Task: estimate the DFT-r2SCAN result for hcp Co (P63/mmc) (under -3% of biaxial strain in the (0001) plane).
Answer: density of states within about 0.4 eV of the Fermi level 0.867 states/eV per atom, spin polarisation near the Fermi level -72.42 % and largest spin moment on one atom 1.813 μB
Experiment gives unstrained Co (P63/mmc) an ordered moment of 1.71 μB (powder, for Co).

Q: What does PW91 give for P substituting for C in 3C-SiC (F-43m) (1 in 16) (remark: doubtful: it includes the strain energy of another functional's geometry)?
A: The substitution energy is 2.06 eV.